crystal; symmetry; case; theory; result; experimental value
cobalt(II) telluride (CoTe); P6₃/mmc; -; r2SCAN+SOC; cell volume per atom 17 Å3/atom; -
PbSi5C6; P3m1; +1.6% biaxial strain in the (10-10) plane; GGA-PBEsol; "unit-cell parameter c 16.01 Å; crystal density 4.939 g/cm^3; average distance from each atom to its closest neighbor 1.922 Å; shortest C–X distance (X in the first shell) 1.848 Å; largest C–ligand distance in the first coordination shell 1.954 Å; strain along the (10-10) plane normal -0.594 %"; -
rhombohedral KNbO3; R3m; -; LDA; E_f -2.9 eV/atom; KNbO3 (orthorhombic perovskite, Amm2): formation enthalpy -1336 kJ/mol, or -2.769 eV/atom (powder, 298 K, oxide melt solution calorimetry with thermochemical cycle)
Cd2SSe; Cm; -; LDA; directionally averaged hole effective mass (harmonic mean) 0.200 m_0; -
Ti₃NbC₄; P-43m; uniaxial strain ∥ [110]: +2%; r²SCAN; calculated VBM–CBM gap 0.0 eV; -
ordered Hf₀.₅Zr₀.₅O₂; Pc; -; GGA-PBE; calculated smallest direct gap 3.869 eV; -
Cd2AsCl; P3m1; -1% uniaxial strain along [0001]; GGA-PBEsol; "a-axis length 4.441 Å; unit-cell parameter c 6.689 Å; crystal density 4.872 g/cm^3; average distance from each atom to its closest neighbor 2.603 Å; shortest Cd–X distance (X in the first shell) 2.537 Å; largest Cd–ligand distance in the first coordination shell 2.768 Å"; -
L10 AuCu; P4/mmm; -; GGA-PBEsol; bulk modulus B 171 GPa; AuCu (alloy, Fm-3m): bulk modulus 163 GPa ((C11+2C12)/3 from measured elastic constants)
CoNi3Si4; Pm; +4.5% biaxial strain in the (010) plane; GGA-PBEsol; "density of states within about 0.2 eV of the Fermi energy 0.370 states/eV per atom; energy relative to the unstrained structure 15.11 meV/atom; direction-averaged in-plane stress σ_ip (positive for tension) 4.756 GPa"; -
PbB₂GeO₆; R-3; under biaxial strain of -1.5% in the (0001) plane, other dimensions fixed; CHGNet 0.3.0 (machine-learned potential); "energy relative to the unstrained structure 5.504 meV/atom; direction-averaged in-plane stress σ_ip (positive for tension) -5.113 GPa"; -
Sr₂RuO₂S₂; I4/mmm; -; GGA-PBEsol; "a-axis length 4.029 Å; unit-cell parameter c 14.66 Å; crystal density 5.196 g/cm^3; average distance from each atom to its closest neighbor 2.339 Å; shortest Ru–X distance (X in the first shell) 2.015 Å; largest Ru–ligand distance in the first coordination shell 2.015 Å"; -
bcc gold; -; -; GGA-PBEsol; "density of states within about 0.2 eV of the Fermi energy 0.274 states/eV per atom; average electron speed at the Fermi level 14.40 10⁵ m/s"; -
ordered Si₀.₅Ge₀.₅; P3m1; shear strain of +2.25% between the [1-100] and [0001] directions; PET-OMAD-S (machine-learned potential); "energy relative to the unstrained structure 1.389 meV/atom; stress in shear 0.919 GPa"; -
TlI-type TlCl; Cmcm; -; GGA-PBE; "crystal density 5.999 g/cm^3; average distance from each atom to its closest neighbor 3.010 Å; a-axis length 4.394 Å; length of lattice vector b 12.78 Å; unit-cell parameter c 4.727 Å; shortest Tl–X distance (X any atom) 3.010 Å"; TlCl (CsCl type (B2), Pm-3m): density 7 g/cm³
gamma-TaNO; -; shear strain of +2.25% between the [001] and [010] directions; PET-MAD-S 1.6 (machine-learned potential); "energy relative to the unstrained structure 1.155 meV/atom; stress in shear 1.267 GPa"; -
PbZr2CGe2; I-4m2; -; GGA-PBE; calculated VBM–CBM gap 0.0 eV; -
scandium aluminate (ScAlO₃); R32; 88% unlike-species pairs, R32 ordering; GGA-PBEsol; electron band mass 0.99 m_0; -
Pt₂NiGe₂; Amm2; uniaxial strain ∥ [100]: -0.5%; r²SCAN; calculated VBM–CBM gap 0.0 eV; -
YAl₃InN₅; Imm2; -; MACE-MPA-0 (machine-learned potential); lowest q = 0 optical phonon frequency ν_opt (minus sign if imaginary) -233.7 cm-1; -
MoVS₄; P-6m2; pressure: 0.5 GPa; LDA; calculated VBM–CBM gap 0.0 eV; -
HgZnS2; R3m; -2.4% biaxial strain in the (11-20) plane; GLLB-SC; calculated VBM–CBM gap 1.4 eV; -
rock-salt lead(II) telluride; Fm-3m; -; LDA; cell volume per atom 33 Å3/atom; volume 33.36 Å³/atom (120 K, diffraction)
PdPt₃Ge₂Si₂; Pm; -; GGA-PBE; "crystal density 11.53 g/cm^3; average distance from each atom to its closest neighbor 2.470 Å; a-axis length 5.728 Å; length of lattice vector b 3.658 Å; unit-cell parameter c 6.140 Å; ∠(a, c) of the conventional cell 90.17 deg"; -
phosphorus (P); -; two-dimensional (2D) nanosheet; HSE06@PBE; calculated VBM–CBM gap 2.7 eV; -
Cr₂MnAs₃; P-3m1; -; SCAN; net spin moment 1.5 Bohr magnetons per atom; -
Zr₂NbN₃; Fmmm; -; GGA-PBE; cell volume per atom 12 Å3/atom; -
magnesium aluminum oxide (MgAl₂O₄); Imma; -; rigid-ion Morse (force field); bulk modulus B 224 GPa; MgAl2O4 (spinel, Fd-3m): bulk modulus 194 GPa (K' fixed at 4, high-pressure X-ray diffraction)
InGa2N3; Cm; +2% biaxial strain in the (100) plane; PET-OMAD-S+D3(BJ) (machine-learned potential); cell volume per atom 13 Å3/atom; -
TaNbN; P4/nmm; uniaxial strain ∥ [110]: +1.6%; GGA-PBEsol; "density of states within about 0.2 eV of the Fermi energy 0.522 states/eV per atom; energy relative to the unstrained structure 3.718 meV/atom; σ_uniaxial (tensile > 0) 5.897 GPa"; -
TiSiN; I4₁md; +0.8% (001) biaxial strain; r²SCAN; cell volume per atom 11 Å3/atom; -
In3P2Sb; P3m1; -; PBE+D4; lowest q = 0 optical phonon frequency ν_opt (minus sign if imaginary) 32.19 cm-1; -
CuIn₅Se₈; F-43m; -; SevenNet-l3i5 (machine-learned potential); "polycrystalline longitudinal elastic wave velocity v_l 3.530 km s⁻¹; aggregate shear-wave velocity V_S 1.550 km s⁻¹; elastic Debye temperature θ_D 174.8 K"; -